Computed values

When a selenium vacancy in BiInSe₃ (R3m, #160) (position 3a, x/a = 0, y/b = 0, z/c = 0.82) is calculated with HSE06 hybrid DFT (remark: further charges may be stable), the (0/2+) thermodynamic transition level above the valence band edge is 0.96 eV and the (0/2+) thermodynamic transition level below the conduction band edge is 0.26 eV.
We ran r²SCAN + spin-orbit coupling on Li₃MnRhO₆ (C2, #5) and found that its anisotropy constant K is 2.90 MJ/m³ and its magnetic anisotropy energy (MAE) is 0.95 meV per magnetic atom.
We ran r²SCAN with HSE06 band edges on substitutional manganese on the gallium site in ordered Ga₀.₂₅Al₁.₇₅O₃ (R3̄, #148) (growth conditions most conducive to defect formation) and found that its formation energy in the 0 charge state with the Fermi level at the valence band maximum is 0.49 eV.
We ran r2SCAN meta-GGA on a neutral tin vacancy in Ru₂CrSn (Fm3̄m, #225) (Sn-rich conditions) and found that its formation energy without structural relaxation is 5.04 eV.
We ran r2SCAN meta-GGA on Ba₄ZnN (I4₁/a, #88) and found that its Vzz(Ba) is -17.0 ×10²¹ V/m², its ηQ(Ba) is 0.67, its Ba NQCC (absolute value) is 96.9 MHz, its highest pure quadrupole resonance frequency of barium is 51.9 MHz, its Vzz(Zn) is -1.81 ×10²¹ V/m² and its ηQ(Zn) is 0.00.
When Mg2ZnS3 (Cc) is calculated with r2SCAN meta-GGA, the single-axis rms displacement u_rms (Mg, 0 K) is 0.059 Å, the single-axis rms displacement u_rms (Zn, 0 K) is 0.048 Å and the single-axis rms displacement u_rms (S, 0 K) is 0.053 Å.
When Y₂TiCo₂ (Immm, #71) is calculated with r²SCAN + spin-orbit coupling, the Ti orbital moment for magnetization along the c axis is -0.017 Bohr magnetons, the Y orbital moment for magnetization along the b axis is -0.004 Bohr magnetons and the Ti orbital moment for magnetization along the b axis is -0.026 Bohr magnetons.
We ran GW (G0W0@HSE06) on Cu₂HgGeSe₂S₂ (Fmm2, #42) and found that its computed band-gap energy is 1.05 eV.
When ZrNb₂Mn₃ (P4/mmm, #123) is calculated with r²SCAN + spin-orbit coupling, the anisotropy constant K is 0.55 MJ/m³, the magnetic anisotropy energy (MAE) is 0.11 meV per magnetic atom, the anisotropy field Ba is 2.4 T, the hardness parameter κ is 1.44 and the theoretical (BH)_max is 67 kJ/m³.
We ran HSE06 hybrid DFT on hcp erbium (remark: 4f moments left out) and found that its total magnetic moment per atom is 0.67 Bohr magnetons per atom. Experimentally, it has a saturation moment per atom of 9.1 μB (low-temperature saturation magnetization).
When K₂YNb₆Cl₁₈ (R3̄, #148) is calculated with r²SCAN shifted to the HSE06 gap, the optical constant n at 589 nm is 2.03.
We ran r2SCAN meta-GGA on YMgPt₂Ge₂ (P3̄m1, #164) and found that its Vzz(Pt) is 21.6 ×10²¹ V/m² and its ηQ(Pt) is 0.00.
When the 193Ir Mössbauer spectrum of IrPd5Zn6 (Cmmm) is calculated with r2SCAN meta-GGA, the nuclear quadrupole splitting of Ir is -0.53 mm/s, the Vzz(Ir) is -3.41 ×10²¹ V/m² and the ηQ(Ir) is 0.29.
We ran DD-RSH-CAM on an antimony vacancy in ordered Ga₀.₂Al₀.₈Sb (Imm2, #44) (2b position, fractional coordinates 0, 0.5, 0.75) (remark: further charges may be stable) and found that its (-/+) thermodynamic transition level above the valence band edge is 0.66 eV, its (-/+) thermodynamic transition level below the conduction band edge is 0.98 eV and its (3-/-) thermodynamic transition level below the conduction band edge is 0.55 eV.
We ran r2SCAN meta-GGA on HfPt₇Ge₂ (I4/mmm, #139) and found that its Vzz(Ge) is 0.38 ×10²¹ V/m².
We ran r²SCAN+rVV10 with HSE06 band edges on tetragonal lead titanate (100) on rhombohedral Bi₂GeTe₄(0001) (remark: this method missed its lab check) and found that its conduction band discontinuity ΔEc (positive if higher in PbTiO₃) is 1.97 eV.
We ran r²SCAN with HSE06 band edges on substitutional tungsten on the tantalum site in 1:2 ordered perovskite barium magnesium tantalate (remark: further charges may be stable) and found that its (0/+) thermodynamic transition level above the valence band edge is 3.89 eV, its (0/+) thermodynamic transition level below the conduction band edge is 0.96 eV, its (-/0) thermodynamic transition level above the valence band edge is 4.27 eV, its (-/0) thermodynamic transition level below the conduction band edge is 0.59 eV, its (2-/-) thermodynamic transition level above the valence band edge is 4.56 eV and its (2-/-) thermodynamic transition level below the conduction band edge is 0.29 eV.
When Sr₃Ca₅Mn₈O₂₄ (P4/mmm, #123) is calculated with r²SCAN + spin-orbit coupling, the Mn orbital moment for magnetization along the c axis is -0.015 Bohr magnetons and the m_orb(Mn) for M ∥ a is -0.015 Bohr magnetons.
When the 197Au Mössbauer spectrum of CaScAu2 (P4/mmm) is calculated with r2SCAN meta-GGA, the nuclear quadrupole splitting of Au is -0.57 mm/s, the Vzz(Au) is -5.35 ×10²¹ V/m² and the ηQ(Au) is 0.00.
We ran HSE06 hybrid DFT on substitutional antimony on the germanium site in stannite Cu₂CdGeTe₄ and found that its (0/+) thermodynamic transition level above the valence band edge is 0.51 eV and its (0/+) thermodynamic transition level below the conduction band edge is 0.18 eV.
We ran r²SCAN + spin-orbit coupling on LiCaMnCl₅ (C2/c, #15) and found that its Mn orbital moment for magnetization along [1 0 0.31] is 0.005 Bohr magnetons and its Mn orbital moment for magnetization along the b axis is 0.004 Bohr magnetons.
We ran r²SCAN + spin-orbit coupling on Sc₂MnRh₉ (P4/mmm, #123) and found that its anisotropy constant K is 0.053 MJ/m³ and its magnetic anisotropy energy (MAE) is 0.058 meV per magnetic atom.
We ran r²SCAN+rVV10 on cubic ScNiBi(110)/cubic carbon(110) and found that its separation work is 2.90 J/m^2 and its potential step due to the interface dipole is -1.69 eV.
We ran r2SCAN meta-GGA on Mg₂ZnO₃ (Cc, #9) and found that its rms displacement of Mg along the a axis at 298 K is 0.078 Å, its rms displacement of Mg along the b axis at 298 K is 0.077 Å, its u_rms of Mg along c at 298 K is 0.077 Å, its rms displacement of Zn along the a axis at 298 K is 0.080 Å, its rms displacement of Zn along the b axis at 298 K is 0.080 Å and its u_rms of Zn along c at 298 K is 0.082 Å.